Computed values

DFT (PBEsol) gives MgPtAl5 (P4/mmm) a ΔHf of -0.34 eV per atom. r2SCAN meta-GGA gives Ag2AlBSe4 (I-4) an elastic constant C33 of 80.47 GPa, an elastic constant C44 of 15.59 GPa, a Voigt-Reuss-Hill Poisson ratio ν_VRH of 0.381, a longitudinal wave speed cL in a polycrystal of 4.136 km/s, a transverse sound velocity vt of the polycrystalline aggregate of 1.814 km/s and an elastic-constant Debye temperature TD of 218.3 K. B3PW91 predicts that Pb3Zn3Se5Te (P3m1) has a theoretical smallest direct gap of 2.078 eV. DFT-LDA predicts that GeSi3 (I-42d) has a volume per atom of 20.3 Å3/atom. DFT (PBEsol) predicts that BaB2C2 (I4/mcm) has an elastic constant C44 of 55.88 GPa, a Voigt-Reuss-Hill Poisson ratio ν_VRH of 0.230, a longitudinal wave speed cL in a polycrystal of 7.125 km/s, a transverse sound velocity vt of the polycrystalline aggregate of 4.220 km/s and an elastic-constant Debye temperature TD of 592.2 K. DFT (PBEsol) gives CaNi2As2 (I4/mmm) a ΔHf of -0.71 eV per atom. In the lab, LiNbO3 (R3c) shows a volume of 10.62 Å³/atom (300 K, diffraction). MS2 predicts that ferroelectric lithium niobate has a volume per atom of 10.7 Å3/atom. Measurements on unstrained ZnGa2GeN4 (alloy, P63mc) find a band gap of 3.02 eV. AK13 predicts that ZnGa2GeN4 (I-42m) (+4.5% biaxial strain in the (001) plane, other dimensions held) has a theoretical bandgap of 1.76 eV. v2-sregTM gives Mg2Y6Ga3Si (I4mm) (-2.4% biaxial strain in the (001) plane) a mean density of states in a window of roughly ±0.4 eV centred on EF of 0.644 states/eV per atom. SevenNet-0 (machine-learned potential) gives Mg3Cu2Ag3 (P-62m) (remark: without LO-TO splitting) a highest optical phonon frequency at Γ of 255 cm⁻¹. DFT (PBEsol) predicts that ZrRhPdAu (Pmmm) (-1.6% uniaxial strain along [010]) has a mean density of states in a window of roughly ±0.2 eV centred on EF of 0.172 states/eV per atom, an average Fermi velocity of 3.849 10⁵ m/s, a strain energy per atom of 2.388 meV atom⁻¹ and an applied uniaxial stress (σ > 0 for tension) of -3.014 GPa. r2SCAN meta-GGA gives RbHS (rubidium hydrosulfide) (Cmcm) a volume per atom of 26.0 Å3/atom. DFT (PBEsol) gives TiBiTe2 (P-6m2) a ΔHf of -0.44 eV per atom. HSEsol gives Sc2GeSe (C2/m) a theoretical bandgap of 0.00 eV. PET-OMAD-S (machine-learned potential) predicts that Rh4IrPtCu6 (Cm) has a bulk modulus B of 217 GPa. r²SCAN+rVV10 gives SnSi3S4Te4 (P1) a SiSTe–SnSTe mixing energy (P21/c endmembers as reference) of 1.818 meV atom⁻¹.